Crystal & Space group & System & Functional & Remark & Bulk modulus [GPa] & lab value \\
\hline
CdZn5S5Te & P3m1 & - & MACE-MPA-0 (machine-learned potential) & - & 57 & - \\
HfTiSbP & P$\bar{6}$m2 & ordered, space group P3m1, 5% unlike pairs & SevenNet-l3i5 (machine-learned potential) & - & 116 & - \\
TiN & F$\bar{4}$3m & - & GFN1-xTB (tight binding) & - & 216 & TiN (rock-salt, Fm-3m): bulk modulus 318 GPa \\
bcc Nb & - & - & DFT-LDA & doubtful & 190 & bulk modulus 174.9 GPa (polycrystal, ultrasonic interferometry) \\